Simulation summary

Formula; Symmetry; Case; Functional; Volume [Å³ per atom]; experiment
CaBi2O4; Cmcm; -; CHGNet 0.3.0 (machine-learned potential); 16; -
Ga3NPAs; P3m1; -; DFT (r2SCAN); 18; -
ScTaO4; P-4m2; at 1.5 GPa; DFT (PBE); 11; -
PrCuAl3; I4mm; -; DFT (PBEsol); 19; -
SnGe3Si12; R3m; +0.75% biaxial strain parallel to (0001); PET-MAD-S 1.6 (machine-learned potential); 22; -
TiNb2Mo5; Cm; -2.4% biaxial strain parallel to (001); DFT (r2SCAN); 16; -
La2YLuO6; Pm; -; DFT (PBE); 15; -
InGaNAs; P3m1; -; MACE-MPA-0 (machine-learned potential); 20; -
Sn2GeSi; C2/m; +3% biaxial strain parallel to (100); GFN1-xTB (tight binding); 28; -
Y2ScAlO6; P4/mmm; -; MACE-MPA-0 (machine-learned potential); 12; -
TiHfGe2Si2; C2; -; DFT (PBEsol); 16; -
AuAlS2; P63/mmc; -; SevenNet-0 (machine-learned potential); 20; -
SrPbTiSnO6; R3m; under uniaxial strain of -0.75% in the [0001] direction; DFT (PBE); 13; -
Zn5C2Te; P-62m; -3% biaxial strain parallel to (0001); DFT (r2SCAN); 16; -
Mn4O3S3; R32; +1.5% biaxial strain in the (0001) plane; DFT (PBE); 13; -
In3AlPAs3; Pm; -; DFT (PBEsol); 26; -
Mg2Cd4ZnS7; R-3m; -1% biaxial strain parallel to (0001); DFT (PBE); 19; -
ZrNb5C6; C2/m; -; DFT (PBE); 12; -
Pb2BiNbO6; Pmm2; -; DFT (PBEsol); 17; -
InBNAs; R3m; -; PBE+D3(BJ); 15; -
sphalerite zinc telluride; -; -; DFT (PBE); 30; volume = 28.22 Å³/atom (diffraction)
La2Pt3Pd3; P-4m2; -1% biaxial strain parallel to (100); PET-OMAD-S (machine-learned potential); 18; -
TaNbTe8; P422; -; PET-MAD-S 1.6 (machine-learned potential); 30; -
InSe (indium monoselenide); I4/mcm; under uniaxial strain of -2% in the [001] direction; DFT (PBEsol); 26; -
Sb2TaVO8; P-1; -; PBE+U; 14; -
SnGe2S3; P3m1; -; DFT (PBE); 22; -
Pt4GeSi3; Pmn2_1; +2.4% biaxial strain parallel to (010); SevenNet-l3i5 (machine-learned potential); 16; -
PbGe; F-43m; -; DFT (PBEsol); 33; -
Pd3Fe; Fm-3m; -; MACE-MPA-0 (machine-learned potential); 15; -
TiNb3O8; Immm; -; revPBE; 12; -
La2RuGaO6; I4/m; -; MACE-MPA-0 (machine-learned potential); 12; -
WMoSe4; Pmmn; under uniaxial strain of -4.5% in the [001] direction; r2SCAN+D3(BJ)-ATM; 20; -